Calculations on NaPbNbTcO₆ (P1) with r2SCAN+rVV10 yield a volume per atom of 12.2 Å^3/atom. With r2SCAN, we obtain for SrRh2Sb2 (P4/nmm) (no spin) a volume per atom of 22.1 Å^3/atom. With PBE, we obtain for CaNiCr2O6 (C2/c) a volume per atom of 12.1 Å^3/atom. With r2SCAN, we obtain for KCuV₂O₆ (C2/c) a volume per atom of 13.8 Å^3/atom. Calculations on Sr(IO3)2 (R-3) with HSE06+D3 yield a volume per atom of 16.4 Å^3/atom. When Sr(IO3)2 (P-1) is measured, the volume is 16.06 Å³/atom (296 K, diffraction). With r2SCAN, we obtain for MnSnF₄ (I4₁md) a volume per atom of 15.8 Å^3/atom. With PBE, we obtain for YFe₄B₄ (P4₂/n) a volume per atom of 10.2 Å^3/atom. With r2SCAN, we obtain for Cu3Co3O8 (C2221) a volume per atom of 9.6 Å^3/atom. With r2SCAN, we obtain for LaGdAu (Pnma) a volume per atom of 28.8 Å^3/atom. With r2SCAN, we obtain for MnGeO3 (C2/c) a volume per atom of 11.8 Å^3/atom. Experimentally, MnGeO3 (Pbca) has a volume of 12.20 Å³/atom (diffraction). Calculations on Li5Tl2 (R-3m) with r2SCAN yield a volume per atom of 18.5 Å^3/atom. When Li5Tl2 (R-3m) is measured, the volume is 18.71 Å³/atom (diffraction). With PBE, we obtain for TiTaGaC (P6₃mc) a volume per atom of 14.0 Å^3/atom. Calculations on Rb2NiS2 (Immm) with PBE yield a volume per atom of 25.6 Å^3/atom. With r2SCAN+rVV10, we obtain for LiGa2BrCl6 (Fdd2) a volume per atom of 31.7 Å^3/atom. With r2SCAN+rVV10, we obtain for HgB₂O₃F₂ (Cm) a volume per atom of 10.2 Å^3/atom. Calculations on ThBe₂Ge₂ (I4/mmm) with r2SCAN yield a volume per atom of 16.6 Å^3/atom. With r2SCAN+D4, we obtain for PtS2 (P21/c) a volume per atom of 19.7 Å^3/atom. As measured, PtS2 (P-3m1) has a volume of 18.26 Å³/atom (diffraction). Calculations on Ba₄NI₂Cl₃ (C2) with r2SCAN+rVV10 yield a volume per atom of 36.7 Å^3/atom. With r2SCAN+rVV10, we obtain for orthorhombic silicon diselenide a volume per atom of 28.0 Å^3/atom. Experimentally, it has a volume of 28.28 Å³/atom (diffraction). Calculations on Cs₂AgF₆ (I4/mmm) with r2SCAN yield a volume per atom of 20.6 Å^3/atom. Calculations on BaFe₄O₇ (Pm) with r2SCAN+U yield a volume per atom of 14.0 Å^3/atom. In experiments on BaFe4O7 (P63/m), the volume is 13.27 Å³/atom (diffraction). Calculations on RbSmCdTe₃ (Cmcm) with PBE yield a volume per atom of 38.2 Å^3/atom. Calculations on SnBrF (Pnma) with vdW-DF-cx yield a volume per atom of 23.7 Å^3/atom. Calculations on Cs₂LiScCl₆ (R-3m) with PBE yield a volume per atom of 29.1 Å^3/atom. Measurements on Cs2LiScCl6 (R-3m) find a volume of 27.66 Å³/atom (diffraction). With r2SCAN, we obtain for BaLaScHfO₆ (F-43m) a volume per atom of 14.0 Å^3/atom. With r2SCAN+D4, we obtain for PBr₂Cl (Pnma) a volume per atom of 31.6 Å^3/atom. Calculations on LiPdCrF6 (P-31c) with r2SCAN+U yield a volume per atom of 11.4 Å^3/atom. With r2SCAN, we obtain for Mn₃NiH₆ (R-3m) a volume per atom of 7.1 Å^3/atom. With r2SCAN, we obtain for Zr₂Ni₃Si₄ (Cmce) a volume per atom of 13.5 Å^3/atom. Calculations on ThIrAs (Pnma) (no spin) with PBE yield a volume per atom of 21.3 Å^3/atom. Calculations on N₂S₃O (P1) with r2SCAN+D4 yield a volume per atom of 19.3 Å^3/atom. Calculations on Ca₂Fe₂O₇ (Fd-3m) with r2SCAN+U yield a volume per atom of 11.1 Å^3/atom.